Simulation summary

Nb2IrPt5 in I4/mmm, -2% uniaxial strain along [100] by PBEsol → computed energy band gap 0.00 eV
Sn4PbGeSi2 in Cm, no. 8, (001) biaxial strain, ε = +1.5% by HSE06 → DOS within ~0.2 eV of EF 0.042 states/eV per atom, energy difference ΔE with respect to the unstrained lattice 3.727 meV/atom, mean in-plane stress σ∥ (positive = tensile) 1.308 GPa
SrNi2As2 in I4/mmm, no. 139, (100) biaxial strain, ε = +3% by HSE12s → volume 18.3 Å^3/atom
TiNbRu3Al in Amm2, no. 38 by WC → DOS within ~0.2 eV of EF 0.204 states/eV per atom
In2GeTe in I-42d, no. 122 by r²SCAN → ΔEf -0.25 eV atom⁻¹
ordered Si0.5Ge2.5P4 in Cc, no. 9 by rev-vdW-DF2 (remark: doubtful: it includes the strain energy of another functional's geometry) → ΔEf 0.15 eV atom⁻¹
Al4GeHfO10 in Amm2 by r²SCAN → volume 10.4 Å^3/atom
MgZnHfTiN4 in P2/m, no. 10, (001) biaxial strain, ε = +2.4% by PBEsol → energy difference ΔE with respect to the unstrained lattice 16.17 meV/atom, mean in-plane stress σ∥ (positive = tensile) 9.997 GPa
LaAlTe2 in Pm, no. 6, uniaxial strain ε = -2.4% along [001] by r²SCAN → minimum optical phonon frequency ω_min at the Γ point (imaginary modes negative) 76.65 cm⁻¹
Co6Zn3Si2Ge in Cmmm, no. 65, (001) biaxial strain, ε = -1% by HSE12 → DOS within ~0.4 eV of EF 0.302 states/eV per atom, energy difference ΔE with respect to the unstrained lattice 2.483 meV/atom, mean in-plane stress σ∥ (positive = tensile) -3.720 GPa
TeSeO6 in R32, 2 + 2 superlattice by PBEsol → hole eff. mass (directional harmonic avg.) 3.021 m_e, GH 110.5 GPa, polycrystalline Young's modulus (Hill) 249.4 GPa, VRH Poisson's ratio 0.128, isotropic aggregate VP 6.633 km s⁻¹, isotropic aggregate VS 4.332 km s⁻¹
ordered Sr0.2Ca0.8O in C2/m, no. 12 by PBEsol → total (electronic + ionic) dielectric constant 17.5
ZrWV2 in Fm-3m by r²SCAN (remark: doubtful) → EPC constant λ 1.661, average distance an electron travels between collisions at room temperature 1.272 nm
zinc-blende Si0.5Ge0.5, (110) biaxial strain, ε = +1.2% by TPSSh → computed energy band gap 0.97 eV; vs experiment: Si0.5Ge0.5 (alloy, amorphous): optical gap = 1.45 eV (film, hydrogenated a-Si,Ge:H, about 50 at.% Ge, glow discharge, Tauc plot)
fergusonite lanthanum niobate, (010) biaxial strain, ε = -2% by r2SCAN+D3(BJ)-ATM → computed direct band gap 4.448 eV; vs experiment: LaNbO4 (C2/c): optical gap = 4.35 eV (from a fit that allows for excitons, at an unstated temperature, by diffuse reflectance, on a powder)
TaNb2N3 in P31m, no. 157 by PET-OMAD-S (machine-learned potential) → ΔEf -0.89 eV atom⁻¹
Zr2CSi in P63/mmc, no. 194 by HSE06 → ΔEf -0.89 eV atom⁻¹
BeZn3S3Se in R3m, no. 160 by SevenNet-l3i5 (machine-learned potential) → GH 29.73 GPa, polycrystalline Young's modulus (Hill) 78.30 GPa, elastic constant C11 110.9 GPa, elastic constant C12 54.87 GPa, elastic constant C13 42.92 GPa, elastic constant C33 138.6 GPa
KIn4 in I4/mmm by HSEsol → DOS within ~0.2 eV of EF 0.244 states/eV per atom
HfZr2Pt3In3 in Amm2, no. 38 by HSE06 → volume 19.4 Å^3/atom
Sc2Co3Al in R-3m, no. 166 by PBEsol → minimum optical phonon frequency ω_min at the Γ point (imaginary modes negative) 82.55 cm⁻¹
Zn4Mg2Se4TeS in Cm, no. 8 by r²SCAN (remark: doubtful) → hole eff. mass (directional harmonic avg.) 0.524 m_e
PtSTe in F-43m, no. 216 by r²SCAN → volume 25.2 Å^3/atom
CoPdNi2N in P4/mmm, no. 123 by HSE12s → maximum site-projected spin moment 2.636 μB
Ba3SrAsSbBr2 in Pm, no. 6 by r²SCAN → volume 39.5 Å^3/atom
Pt3IrSi2 in P-4m2 by OFR2 → ΔEf -0.73 eV atom⁻¹
CuHg2InTeS3 in P1, no. 1 by HISS+SOC → computed direct band gap 1.049 eV, hole eff. mass (directional harmonic avg.) 0.262 m_e
BaMn2NAs in I4mm, no. 107 by r²SCAN → net spin moment 0.71 μB/atom
Mo2O3 in R-3c, +0.5% uniaxial strain along [11-20] by r²SCAN → DOS within ~0.2 eV of EF 0.141 states/eV per atom
TaRhRu2 in I-4m2 by r²SCAN → room-temperature resistivity 20.0 micro-ohm cm
sodium nickel oxide in P21/c, no. 14, under +3% shear between [100] and [010] by r²SCAN → net spin moment 0.25 μB/atom
yttrium orthoaluminate in P3m1, no. 156, (0001) biaxial strain, ε = -3% by SCAN → computed direct band gap 4.233 eV